Computed values

r2SCAN gives HgSn$_7$ (#191) a volume of 27.0 Å³/atom.

r2SCAN gives Rb$_2$Sr$_2$W$_3$O$_{12}$ (#5) a volume of 18.8 Å³/atom.

r2SCAN gives CaPt3As (P4/nmm) a volume of 18.5 Å³/atom.

r2SCAN+rVV10 gives ordered AgTe$_{0.5}$S$_{1.5}$ (#9) a volume of 22.6 Å³/atom. When it is measured, the volume is 22.90 Å³/atom (diffraction).